First-principles data

akimotoite (magnesium metasilicate), -1% biaxial strain in the (0001) plane; DFT-PBE; lattice constant a: 4.748 Å; lattice constant c: 13.79 Å; density: 3.714 g/cm³; mean distance to the nearest neighbour: 1.826 Å; shortest distance from Si to its first shell of neighbours: 1.782 Å; longest distance from Si to its first shell of neighbours: 1.843 Å [experimental value: unstrained MgSiO3 (akimotoite, R-3): density 3.8 g/cm³; unstrained MgSiO3 (ilmenite type, R-3): a = 4.728, c = 13.559 Å]
rocksalt mercuric telluride; DFT-r2SCAN; formation energy: -0.05 eV per atom [experimental value: HgTe (F-43m): formation enthalpy -33.9 kJ/mol (298 K)]
ordered AlAs₀.₇₅Sb₀.₂₅ (space group Cm, #8); MACE-MPA-0 (machine-learned potential); lowest optical phonon at the zone centre (negative if imaginary): 70.82 cm⁻¹
Zr₂GeSiO₈ (space group I-4, #82); DFT-PBEsol; volume: 10.1 Å³ per atom
ErSc (space group P-6m2, #187); DFT-PBEsol; net magnetic moment: 0.95 μB per atom
B20 RuGe, +3% biaxial strain in the (001) plane, other dimensions held; DFT-PBEsol; mean distance to the nearest neighbour: 2.473 Å; shortest distance from Ge to its first shell of neighbours: 2.473 Å; longest distance from Ge to its first shell of neighbours: 3.102 Å
MgSnCS (space group R3m, #160); PET-MAD-S 1.6 (machine-learned potential); lowest optical phonon at the zone centre (negative if imaginary): 102.7 cm⁻¹
In₅Al₂PAs₆ (space group Imm2, #44); PET-OMat-S+D3(BJ) (machine-learned potential); formation energy: -0.22 eV per atom
BiGaSe₂Te (space group P3m1, #156); PBEsol+D3(BJ); theoretical band gap: 0.00 eV
AuGaGeTe₄ (space group Ama2, #40); DFT-PBEsol (remark: doubtful: it includes the strain energy of another functional's geometry); formation energy: 0.04 eV per atom
Au₉InSnSb (space group P4mm, #99); PBE+D3(BJ); density of states within about 0.4 eV of the Fermi level: 0.341 states/eV per atom
LiAu₃O₂ (space group R-3m, #166); SevenNet-l3i5 (machine-learned potential); elastic constant C44: 7.60 GPa; Poisson's ratio (Hill average): 0.428; longitudinal speed of sound in a polycrystal: 2.664 km/s; transverse speed of sound in a polycrystal: 0.945 km/s; elastic Debye temperature: 126.1 K
ferroelectric LN (space group R3c, #161), +3% biaxial strain in the (11-20) plane; DFT-PBEsol; strain normal to the (11-20) plane: -1.815 %
PdCoSe₂ (space group R-3m, #166), -2.4% biaxial strain in the (0001) plane; DFT-PBE; theoretical band gap: 0.00 eV
Nb2Se3S, sheet; MACE-MPA-0 (machine-learned potential); formation energy: -0.91 eV per atom
Fe₂Ni (space group I4/mmm, #139); WC; density of states within about 0.2 eV of the Fermi level: 0.806 states/eV per atom; mean Fermi velocity: 3.546 10⁵ m/s; spin polarisation near the Fermi level: -6.49 %; largest spin moment on one atom: 2.378 μB
GaSe, sheet; PBE+D3(BJ); theoretical band gap: 2.03 eV
V₃Co₂NiSi₃ (space group P3m1, #156); DFT-PBE; density of states within about 0.2 eV of the Fermi level: 0.523 states/eV per atom; spin polarisation near the Fermi level: 20.77 %; largest spin moment on one atom: 0.339 μB
Ga₃V₃As₈ (space group P-6, #174); r²SCAN+rVV10; volume: 23.2 Å³ per atom
Pb₂Zr₇O₁₆ (space group R-3, #148); DFT-PBEsol; formation energy: -3.17 eV per atom
AuInSe₂ (space group P3m1, #156); PET-MAD-S 1.6 (machine-learned potential); shear modulus (Hill average): 10.41 GPa; Young's modulus (Hill average): 28.93 GPa; elastic constant C11: 88.65 GPa; elastic constant C12: 67.41 GPa; elastic constant C13: 14.86 GPa; elastic constant C33: 56.91 GPa
wurtz-stannite copper zinc silicon sulfide, -3.6% biaxial strain in the (001) plane; GLLB-SC; theoretical smallest direct gap: 3.087 eV [experimental value: unstrained Cu2ZnSiS4 (wurtz-stannite, Pmn21): smallest direct gap 3.32 eV (300 K)]
khatyrkite (Al₂Cu); r²SCAN+rVV10; density of states within about 0.2 eV of the Fermi level: 0.317 states/eV per atom
yttrium tantalate (YTaO₄) (space group P-4m2, #115); PET-OMAD-S (machine-learned potential); volume: 11.2 Å³ per atom [experimental value: YTaO4 (P2/c): volume 12.22 Å³/atom (diffraction)]